{"formula": "Mg3Se2Te", "sg": "Imm2", "xc": "DFT-r2SCAN", "static relative permittivity": 7.0}
{"formula": "CaIrSn intermetallic", "sg": "P4/nmm", "case": "at 1.5 GPa", "xc": "PET-OMAD-S (machine-learned potential)", "lowest Γ-point phonon frequency excluding acoustic modes (imaginary reported as negative) [1/cm]": 84.90}
{"formula": "WTi2Al intermetallic", "sg": "P42/mmc", "xc": "PET-OMAD-S (machine-learned potential)", "lowest Γ-point phonon frequency excluding acoustic modes (imaginary reported as negative) [1/cm]": 109.5}
{"formula": "zirconium(IV) sulfide (ZrS2)", "sg": "P21/c", "xc": "DFT (LDA)", "mean atomic volume [Å³ per atom]": 19.4}
{"formula": "rutile stannic oxide", "case": "-0.8% uniaxial strain along [110]", "xc": "BEEF-vdW", "remark": "without LO-TO splitting", "highest-frequency Γ mode without LO–TO splitting [1/cm]": 712, "measured": "unstrained SnO2 (rutile, P42/mnm): highest zone-centre phonon 779.2 cm⁻¹ (powder, Raman)"}
{"formula": "zinc nitride ZnN", "sg": "F-43m", "xc": "DFT-r2SCAN", "formation energy [eV per atom]": 0.53}
{"formula": "ScZrRh2 intermetallic", "sg": "P4/mmm", "xc": "HISS+SOC", "remark": "doubtful", "⟨vF⟩ [10⁵ m/s]": 5.797}
{"formula": "zirconium titanium platinum silicide ZrTi2Pt3Si3", "sg": "P3m1", "xc": "DFT-r2SCAN", "static relative permittivity": 20.8}
{"formula": "LaAg2Sn2", "sg": "I4/mmm", "xc": "HISS", "density of states within about 0.2 eV of the Fermi energy [states/eV per atom]": 0.190}
{"formula": "In2Al5As4Sb3", "sg": "R3m", "xc": "PET-OMat-S (machine-learned potential)", "formation energy [eV per atom]": -0.25}
{"formula": "yttrium indium sulfide Y2In2S", "sg": "R-3m", "case": "+2% biaxial strain in the (0001) plane", "xc": "WC", "calculated energy band gap [eV]": 0.00}
{"formula": "CoIn2", "sg": "P4/mmm", "xc": "AM05", "density of states within about 0.2 eV of the Fermi energy [states/eV per atom]": 0.679, "⟨vF⟩ [10⁵ m/s]": 4.772}